Simulation summary

When SnGeSi2O8 (space group Pm) (+2% biaxial strain in the (010) plane) is calculated with rigid-ion Morse (force field), the volume is 9.7 Å³/atom.
When rhombohedral NbMoCSi (space group R3m) (biaxially strained by -3.6% in the (11-20) plane) is calculated with PET-MAD-S 1.6 (machine-learned potential), the volume is 13.1 Å³/atom.
We ran SevenNet-l3i5 (machine-learned potential) on orthorhombic BaSrZr2O6 (space group Cmmm) and found that its volume is 15.0 Å³/atom.
When Sc3Al2N5 (space group C2/m) (-3% biaxial strain in the (100) plane) is calculated with PET-MAD-S 1.6 (machine-learned potential), the volume is 9.7 Å³/atom.
We ran DFT (PBE) on rhombohedral VAl3O6 (space group R3) (biaxially strained by -3% in the (0001) plane) and found that its volume is 8.8 Å³/atom.
When orthorhombic ordered Ge0.4Si0.6 (space group Imm2) is calculated with PET-OMat-S (machine-learned potential), the volume is 21.6 Å³/atom.
When cubic VNiSi (space group F-43m) is calculated with DFT (r2SCAN), the volume is 13.6 Å³/atom.
When rhombohedral barium metatitanate (space group R3m) is calculated with DFT (PBE), the volume is 13.5 Å³/atom. Measurements on it find a volume of 12.84 Å³/atom (diffraction).
We ran rigid-ion Morse (force field) on cubic Ba2ZrTiO6 (space group Fm-3m) and found that its volume is 13.7 Å³/atom.
We ran r2SCAN+rVV10 on body-centered cubic vanadium metal (pressurized to 5 GPa) and found that its volume is 12.9 Å³/atom. Measurements on V (Im-3m) at ambient pressure find a volume of 13.73 Å³/atom (diffraction).
When Fe6ZnSn (space group P2/m) is calculated with MACE-MPA-0 (machine-learned potential), the volume is 13.5 Å³/atom.
When hexagonal KSrCO3F (space group P-6m2) (biaxially strained by -1% in the (0001) plane) is calculated with DFT (PBEsol), the volume is 15.6 Å³/atom. Experiment gives unstrained KSrCO3F (P-6m2) a volume of 16.07 Å³/atom (293 K, diffraction).
When Hf2Zr3VN6 (space group C2) (+3% uniaxial strain along [010]) is calculated with DFT (r2SCAN), the volume is 11.6 Å³/atom.
We ran PET-OMAD-S (machine-learned potential) on greenockite (cadmium monosulfide) and found that its volume is 24.8 Å³/atom. As measured, CdS (P63mc) has a volume of 25.12 Å³/atom (diffraction).
When orthorhombic TiVSi4 (space group F222) (biaxially strained by +2% in the (100) plane) is calculated with DFT (PBEsol), the volume is 13.6 Å³/atom.
We ran SevenNet-l3i5 (machine-learned potential) on rhombohedral HfZrCN (space group R3m) (biaxially strained by +3% in the (0001) plane) and found that its volume is 12.9 Å³/atom.